Calculated properties

| Formula | Space group | System | measured | Theory | Remark | Result |
|---|---|---|---|---|---|---|
| rhombohedral ordered Mg₀.₂Cd₀.₆Hg₀.₂Te | No. 160 | - | - | DFT-PBEsol | - | θ_D^el 157.3 K |
| trigonal TlHgRhI₆ | No. 149 | - | - | revPBE0 | - | mean atomic volume 42.7 Å³ per atom |
| InAlSe3 | C2/m | at 3 GPa | - | HSE06+D3(BJ) | - | calculated direct gap E_g,dir 1.476 eV |
| ZnAl2ZrN4 | Pm | - | - | DFT (LDA) | - | enthalpy of formation -1.35 eV atom⁻¹ |
| monoclinic NiTi | - | - | volume 13.69 Å³/atom (diffraction) | DFT-r2SCAN | - | mean atomic volume 13.5 Å³ per atom |
| monoclinic ordered PbSe₀.₅S₀.₂₅Te₀.₂₅ | No. 8 | under uniaxial strain of +2% in the [001] direction | - | DFT-PBEsol | - | lowest ω_opt(Γ) (< 0 if imaginary) 28.37 cm-1 |
| Pb2Ge3C | Cm | at 4 GPa | - | DFT-PBEsol | - | lowest ω_opt(Γ) (< 0 if imaginary) 30.34 cm-1 |
| monoclinic ordered Cd₀.₄Hg₀.₄Zn₀.₂Se | No. 8 | +0.75% isotropic strain within the (001) plane | - | DFT-r2SCAN | - | calculated VBM–CBM gap 0.37 eV |
| LaHfGe | P4/nmm | - | - | DFT-HSE06 | - | lowest ω_opt(Γ) (< 0 if imaginary) 86.22 cm-1 |
| orthorhombic SnSSe | No. 24 | - | - | DFT-PBEsol | - | enthalpy of formation -0.29 eV atom⁻¹ |
| Ca4AsP11 | P1 | - | - | PET-OMat-S (machine-learned potential) | - | bulk modulus K 33 GPa |
| rhombohedral ordered PbSe₀.₂Te₀.₈ | No. 166 | - | - | SevenNet-0 (machine-learned potential) | - | mean atomic volume 34.3 Å³ per atom |
| orthorhombic Sc₂Ru₄BCSi₂ | No. 38 | - | - | DFT (LDA) | - | density of states N(E) averaged over approximately E_F ± 0.2 eV 0.354 states/eV per atom |
| rhombohedral CdY₂SiO₆ | No. 148 | - | - | evGW0@PBEsol | - | calculated direct gap E_g,dir 5.832 eV |
| cubic MnSn | No. 198 | - | - | HISS | - | net magnetic moment μ 2.07 μB per atom |
| VCu3 | Fm-3m | - | - | AM05 | - | enthalpy of formation 0.16 eV atom⁻¹ |
| orthorhombic Sc₂TaPt₃ | No. 71 | - | - | DFT-HSE06 | without LO-TO splitting | top zone-centre optical mode 236 cm-1 |
| K4Li4TeSe3 | Pm | - | - | DFT-r2SCAN | - | calculated VBM–CBM gap 3.14 eV |
| Cu2Te2S | C2/m | - | - | HSE03 | - | mean atomic volume 23.0 Å³ per atom |
| triclinic Sr₂Al₂Si₂PN₅ | No. 1 | - | - | vdW-DF3-opt1 | - | calculated VBM–CBM gap 2.70 eV |
| rhombohedral Li₄NBr | No. 166 | - | - | DFT-PBEsol | - | bulk modulus K 40 GPa |
| rhombohedral YCuSe₂ | No. 166 | - | - | DFT-PBEsol | - | enthalpy of formation -1.06 eV atom⁻¹ |
| trigonal NbMo₂Se₂Te₄ | No. 156 | -4.5% isotropic strain within the (0001) plane | - | optB88-vdW | - | density of states N(E) averaged over approximately E_F ± 0.2 eV 0.395 states/eV per atom |
| chlorargyrite (AgCl) | - | under uniaxial strain of +1.6% in the [111] direction | unstrained AgCl (Fm-3m): band gap 3.2 eV (298 K) | DFT-HSE06 | doubtful: the pseudopotential, basis or grid may have caused an error | calculated VBM–CBM gap 1.74 eV |